* CrRh2Pb in I4/mmm, +1% biaxial strain in the (001) plane: GGA-PBEsol magnetization M 0.00 μB per atom
* trigonal BiNb2Te3 in No. 164: rev-vdW-DF2 crystal density 8.560 g/cm3, average nearest-neighbor distance 2.976 angstrom, lattice parameter along the a axis 3.473 angstrom, cell parameter along the c axis 28.88 angstrom, Nb-site bond distance averaged over the first neighbor shell 2.785 angstrom
* tetragonal TiPt9Cu2 in No. 139, I4/mmm site ordering, fraction of unlike pairs = 67%: r²SCAN formation energy from the elements -0.40 eV atom⁻¹
* Mn23C6 in Fm-3m, at 3 GPa: GGA-PBEsol (remark: doubtful) mean atomic volume 9.2 Å³ per atom [experiment: Mn23C6 (Fm-3m) at ambient pressure: volume 10.25 Å³/atom (298 K, diffraction)]
* monoclinic C4H4N8 in No. 14, pressurized to 1 GPa: r2SCAN+D4 (remark: doubtful) direction-averaged hole mass m_h (harmonic mean) 3.317 m_0
* tetragonal U2PdC2 in No. 139: GGA-PBEsol magnetization M 0.50 μB per atom
* orthorhombic C3H7NO2Se in No. 19: r2SCAN+D3(BJ) electron effective mass 1.96 m_0
* trigonal SrNi2O6 in No. 162, in the SrPt2O6 lattice: PBEsol+DMFT largest local d moment surviving at long times in the paramagnet 0.097 Bohr magnetons, max. d-shell μ_inst 1.197 Bohr magnetons, quasiparticle mass enhancement 1.059
* SnC9Si2 in P-4m2: GGA-PBEsol mean atomic volume 8.6 Å³ per atom
* InCl3, 2D form, in the InBr3 lattice: HSEsol calculated band gap 4.71 eV
* orthorhombic ordered In0.8Al0.2P0.8Sb0.2 in No. 44, pressurized to 2 GPa: r²SCAN E_onset (α = 10 μm⁻¹) 2.397 eV, optical reflectance for 589 nm light 32.00 %, real refractive index (589 nm) 3.580, real refractive index (193 nm) 1.279, extinction coefficient at 193 nm 2.522
* trigonal ordered Cd0.125Zn0.875O in No. 156, biaxial ε_∥ = -2%, (11-20) plane: r²SCAN energy relative to the unstrained structure 5.439 meV/atom, direction-averaged in-plane stress σ_ip (positive for tension) -3.318 GPa
* MgZnS2 in R3m: GGA-PBEsol minimum optical phonon frequency ω_min at the Γ point (imaginary modes negative) 54.08 cm-1, direction-averaged optical dielectric constant 5.064, directionally averaged long-wavelength refractive index 2.250, birefringence (n_e − n_o) -0.045
* rhombohedral NaHgF3 in No. 161: PET-MAD-S 1.6 (machine-learned potential) K_0 42 GPa
* tetragonal LaMnAl6 in No. 123, (110)-layered antiferromagnetic order: HSE magnetization M 0.00 μB per atom
* tetragonal BeCdSnO4 in No. 112: GGA-PBEsol electron effective mass 0.24 m_0
* orthorhombic Fe7Co in No. 47: PBEsol+DMFT largest local d moment surviving at long times in the paramagnet 1.937 Bohr magnetons, max. d-shell μ_inst 2.414 Bohr magnetons
* rhombohedral SrFeSb2O6 in No. 146: LDA+U largest local spin magnetic moment μ_spin 3.592 Bohr magnetons
* tetragonal CaCoSb2 in No. 129, pressurized to 6 GPa: WC magnetization M 0.14 μB per atom
* rhombohedral YOBr in No. 166: DD-r2SCANH calculated band gap 5.99 eV
* rhombohedral LuSc3O6 in No. 148: MACE-MPA-0 (machine-learned potential) mean atomic volume 13.2 Å³ per atom
* K2NiF4-type Ca2GeO4 in I4/mmm, +0.75% biaxial strain in the (001) plane: PET-OMat-S (machine-learned potential) energy relative to the unstrained structure 0.900 meV/atom, direction-averaged in-plane stress σ_ip (positive for tension) 1.572 GPa
* orthorhombic RuIrO4 in No. 31, biaxial ε_∥ = +2.4%, (001) plane: r²SCAN energy relative to the unstrained structure 12.33 meV/atom, direction-averaged in-plane stress σ_ip (positive for tension) 7.902 GPa
* CH3F in P21/c, at 2 GPa: rVV10 (remark: doubtful: the cells may differ in a second way, such as a distortion that only some of them made, so their differences needn't come from the stated change) direction-averaged hole mass m_h (harmonic mean) 2.070 m_0